First-principles data

| Crystal | Space group | System | Functional | Remark | V/N [Å3/atom] | experiment |
|---|---|---|---|---|---|---|
| K2MnCoF6 | P4/mmm | [100] axis strained uniaxially by +2.4% | PBEsol | not the ground state | 13.9 | - |
| ordered Ta0.5Nb0.5Fe2In | R-3m | - | PET-OMAD-S (machine-learned potential) | - | 13.8 | - |
| MoSiC2 | Ima2 | - | r2SCAN | - | 11.6 | - |
| Ga2InP3 | P3m1 | -1.5% equibiaxial strain in (0001) | GFN1-xTB (tight binding) | - | 23.0 | - |
| Cd2AsCl | R3m | - | WC | - | 27.8 | - |
| Cd2Zn2S3Se | P3m1 | -1.5% biaxial strain in the (0001) plane | Stillinger-Weber (force field) | - | 22.6 | - |
| Mo6RuNi | Pm-3 | [001] axis strained uniaxially by -4.5% | PBEsol | - | 14.3 | - |
| Pt | Fm-3m | - | PBE | - | 15.6 | volume 15.09 Å³/atom (diffraction) |